Simulation summary

orthorhombic Ti₄N₃ (#65), -0.75% uniaxial deformation along [010]
functional: DFT-r2SCAN
volume: 10.7 Å³ per atom

Ga4AlAs3N2 (C2)
functional: DFT-HSE06
lattice constant a: 11.34 Å
lattice constant b: 5.190 Å
lattice constant c: 8.121 Å
density: 5.396 g/cm³
mean distance to the nearest neighbour: 2.110 Å
β of the conventional cell: 134.0 °

trigonal LiAlS₂ (#164)
functional: DFT-r2SCAN
hole mass (harmonic mean over directions): 0.711 m_e

rhombohedral HfSe₂ (#166)
functional: r2SCAN+rVV10
calculated band gap: 0.68 eV
experiment: HfSe2 (P-3m1): band gap 1.13 eV (n-type)

WPtAu (P4/nmm)
functional: MACE-MPA-0 (machine-learned potential)
remark: without LO-TO splitting
top optical phonon: 163 cm⁻¹

tetragonal MgNiPdAl (#139)
functional: TM
energy of formation: -0.55 eV per atom

AlAs
functional: DFT-PBEsol
volume: 22.8 Å³ per atom
experiment: volume 22.67 Å³/atom (diffraction)

CoPt3Al4 (R3), at 1.5 GPa
functional: DFT-r2SCAN
remark: without LO-TO splitting
top optical phonon: 377 cm⁻¹